r²SCAN run on tetragonal Ba5MgAu2 (space group I4/mcm) finished: V/N = 43 A^3/atom
r²SCAN run on orthorhombic LaCu3Zn2 (space group Cmcm) finished: V/N = 17 A^3/atom
r²SCAN run on tetragonal AuZn (space group I41/amd) finished: V/N = 16 A^3/atom [experimental value: AuZn (Pm-3m): volume 16.23 Å³/atom (diffraction)]
r²SCAN run on Ba4Pd2Cu (space group Cm) finished: V/N = 36 A^3/atom